Calculated properties

1. AgZn (space group Pm-3m), on the lattice of CuZn: DFT-PBE elastic modulus C<sub>44</sub> 127.6 GPa, ν (Hill average) 0.400
2. ordered Hf<sub>0.5</sub>Zr<sub>0.5</sub>O<sub>2</sub> (space group I4<sub>1</sub>/a): LAK (remark: doubtful: it includes the strain energy of another functional's geometry) heat of formation -3.85 eV atom⁻¹
3. GeSb<sub>2</sub>S<sub>4</sub> (space group R3m), -0.8% biaxial strain in the (0001) plane: DFT (LDA) atomic volume 21.4 Å³ per atom
4. cubic perovskite RbNiF<sub>3</sub>: PBE+U atomic volume 14.0 Å³ per atom [experiment: RbNiF3 (P63/mmc): volume = 14.10 Å³/atom (diffraction)]